DFT results

K2Au2SeS (space group Pmc21); r2SCAN; E_f: -0.9 eV per atom
Fr2NbSeI5 (space group I4mm, No. 107); DSH; calculated energy gap: 2.3 eV
B2Al4P5As (space group P3m1, No. 156), under biaxial strain of +1.5% in the (0001) plane; PBEsol; calculated minimum direct band gap: 0.565 eV
In3Ga2P2Sb3 (space group C2, No. 5), under biaxial strain of -1.6% in the (010) plane; r2SCAN; mean atomic volume: 28 A^3/atom
Ag2CdSiSe3Te (space group Cm), +3% biaxial strain in the (100) plane; HSE06; calculated energy gap: 1.1 eV
HfCu2 (space group P6/mmm); LDA; mean atomic volume: 14 A^3/atom
Rb2SnCl6 (space group P-3m1, No. 164); CAM-B3LYP; calculated minimum direct band gap: 6.760 eV; vs measured: Rb2SnCl6 (Fm-3m): optical gap = 4.42 eV (powder, diffuse reflectance)
zinc-blende CdSe (space group F-43m), +2.4% biaxial strain in the (110) plane, other dimensions held; HSEsol; calculated minimum direct band gap: 1.164 eV; vs measured: unstrained CdSe (zincblende, F-43m): band gap = 1.7 eV (300 K)